rSCAN gives Pd5Ag2Te in I4mm, No. 107 (uniaxially strained by +1.2% along [001]) a calculated band gap of 0.00 eV. r2SCAN+D3(BJ) predicts that Sb4As2TeS3 in Cm, No. 8 (ε = +1.6% along [010], all other strain components zero) has a calculated band gap of 0.39 eV. M06-SX gives V4Mo3Ru2 in P-3m1, No. 164 (at 4 GPa) a calculated band gap of 0.00 eV. TASK predicts that V3Co in Pm-3n, No. 223 (uniaxially strained by -1% along [001]) has a calculated band gap of 0.00 eV. DFT-r2SCAN gives a sheet of ZnCl2 (+1.5% biaxial strain in its plane) a calculated band gap of 5.28 eV. HSEsol gives orthorhombic BeSiN2 in Pna21, No. 33 (ε_biax = -0.75% in the (001) plane) a calculated band gap of 6.32 eV. Experimentally, unstrained AlAs (F-43m) has a band gap of 2.16 eV (298 K). GW (G0W0 from PBE) predicts that zincblende AlAs in F-43m, No. 216 (ε_biax = -3% in the (001) plane) has a calculated band gap of 1.81 eV. DFT (LDA) gives CsTaI6 in C2/m, No. 12 a calculated band gap of 0.99 eV. Experimentally, unstrained MoN (P63mc) has a band gap of 0 eV (a metal, no gap). MGGAC predicts that NiAs-type MoN in P63/mmc, No. 194 (+1.8% shear deformation between [11-20] and [1-100]) has a calculated band gap of 0.00 eV. HISS predicts that LiLa2FeO6 in R-3, No. 148 (uniaxially strained by -0.75% along [0001]) (remark: not the ground state) has a calculated band gap of 2.96 eV. DFT-HSE06 predicts that Mg3V2Se8 in R-3m has a calculated band gap of 0.84 eV. DFT (LDA) predicts that KB2AsO6 in R-3 has a calculated band gap of 3.71 eV. SOGGA predicts that ErLa2O4Cl in P4/mmm, No. 123 (remark: not the ground state) has a calculated band gap of 0.56 eV. PBEsol+DMFT gives TiPt3Au2 in Cmmm, No. 65 a calculated band gap of 0.00 eV. M06-HF gives RbAu2As in Cmcm, No. 63 (constrained to the CsAu2As lattice) a calculated band gap of 5.64 eV. DFT-r2SCAN gives LiYbTe2 in P4/mmm, No. 123 (remark: 4f levels left out) a calculated band gap of 0.18 eV.